RhCo in R-3m, ε_biax = -1% in the (11-20) plane / GGA-PBEsol / density of states within about 0.2 eV of the Fermi level: 1.278 states/eV per atom / mean Fermi velocity: 3.494 10⁵ m/s / spin polarisation near the Fermi level: -13.40 % / largest spin moment on one atom: 1.643 μB / energy relative to the unstrained cell: 4.179 meV/atom / mean in-plane stress, positive in tension: -5.340 GPa
zinc-blende ZnS, under +1.2% shear between [001] and [110] / GGA-PBEsol / static dielectric constant: 9.0; vs expt.: unstrained ZnS (F-43m): static permittivity = 8.37 (300 K)
2H-CuInO2 in P63/mmc, -2% biaxial strain in the (0001) plane / PET-OMAD-S (machine-learned potential) / lowest optical phonon at the zone centre (negative if imaginary): 32.45 cm⁻¹
NaAlSSe in R3m, at the lattice parameters of AgAlSSe / r²SCAN / theoretical smallest direct gap: 1.574 eV
Cd2HgZnTe4 in Cm / PET-OMat-S (machine-learned potential) / lowest optical phonon at the zone centre (negative if imaginary): -55.80 cm⁻¹
skutterudite IrP3 in Im-3 / r²SCAN / bulk modulus: 183 GPa
zinc-blende SiGe / LDA / longitudinal speed of sound in a polycrystal: 6.454 km/s / transverse speed of sound in a polycrystal: 3.923 km/s / elastic Debye temperature: 470.8 K
GaAl3N4 in Cm / r²SCAN (remark: doubtful: it includes the strain energy of another functional's geometry) / formation energy: -1.43 eV/atom